First-principles data

## spinel HgCr2S4
GGA-PBE results
lattice constant a: 10.330 Å
experiment: a = 10.252 Å (normal cubic spinel, 300 K, powder XRD)

## Ni3S2 (R32)
LAK results
lattice constant a: 5.788 Å
lattice constant c: 7.223 Å
experiment: a = 5.741, c = 7.139 Å (heazlewoodite)

## hcp Zn (P63/mmc)
PBE0 results
lattice constant a: 2.638 Å
lattice constant c: 5.050 Å
experiment: a = 2.664, c = 4.945 Å (hcp)

## TiFe (Pm-3m)
MS2 results
lattice constant a: 2.938 Å
experiment: a = 2.976 Å (superlattice lines not definitely detectable, X-ray diffraction)